Computed values

- Ra<sub>4</sub>CuAsS<sub>3</sub> (space group P6<sub>3</sub>/mmc), (10-16) surface plane: r²SCAN specific surface energy 0.6 J/m2
- Hf2NiGe2PS (space group P4/nmm), (001) surface: the study of adsorption in HSE06 (starting from r²SCAN's structures) E<sub>ad</sub> of H using HSE06 0.61 eV, CO adsorption energy (HSE06) -0.49 eV, HSE06 adsorption energy of H relative to that of CO 1.10 eV
- Tm<sub>3</sub>Pt<sub>3</sub>Ga<sub>8</sub> (space group Immm), (112) surface plane: r²SCAN work function φ 4.0 eV
- Ag<sub>4</sub>Ru<sub>4</sub>O<sub>13</sub> (space group R-3m), (11-20) surface plane: r²SCAN specific surface energy 0.8 J/m2
- VSiO<sub>3</sub> (space group C2/c): r²SCAN+U formation energy -2.7 eV per atom
- PdGaTe<sub>4</sub> (space group P2/m): r²SCAN+rVV10 total magnetic moment per atom 0.0 μ_B/atom
- Rb2LiCeF6 (space group Fm-3m): r²SCAN+U (remark: the magnetic order is undecided) total magnetic moment per atom 0.1 μ_B/atom
- GdSAt (space group Pmmn): HSE calculated band gap E<sub>g</sub> 3.1 eV
- CuNi<sub>3</sub>As<sub>8</sub>O<sub>16</sub> (space group C222): r²SCAN maximum magnetic moment on an individual atom 1.65 μ_B, μ<sub>0M</sub> 0.03 T, energy change from FM to the most stable non-FM ordering -9 meV per magnetic atom
- BiCu<sub>15</sub>CdZn<sub>8</sub>Ge<sub>7</sub>S<sub>32</sub> (space group P-4): r²SCANh formation energy -0.6 eV per atom
- Cs<sub>2</sub>MoS<sub>4</sub> (space group Pnma): r²SCAN+rVV10 cell volume per atom 33 Å³ per atom [expt.: volume = 33.24 Å³/atom (diffraction)]
- Sc<sub>2</sub>Ti<sub>3</sub>Ge<sub>3</sub> (space group P6<sub>3</sub>/mcm): r²SCAN crystallographic density D<sub>x</sub> 5.33 g/cm^3, energy relative to competing phases 134 meV atom⁻¹, cohesive energy (E<sub>coh</sub>) 4.90 eV per atom, N(E<sub>F</sub>) 0.51 per eV per atom
- Mg<sub>2</sub>RuH<sub>6</sub> (space group Fm-3m), (111) surface plane: r²SCAN+rVV10 ionization potential (IP) 5.6 eV
- Zr<sub>7</sub>Nb<sub>2</sub>N<sub>9</sub> (space group Fm-3m), neutral N vacancy: r²SCAN total magnetic moment difference (cell with one vacancy minus perfect cell) 0.00 μ_B
- HgMnTeO6 (space group P312): r²SCAN+U maximum magnetic moment on an individual atom 2.63 μ_B, μ<sub>0M</sub> 0.31 T, energy change from FM to the most stable non-FM ordering 1 meV per magnetic atom
- Na2NiPt2Si3 (space group P3m1): r²SCAN+rVV10 rigidity modulus 12 GPa, tensile modulus 34 GPa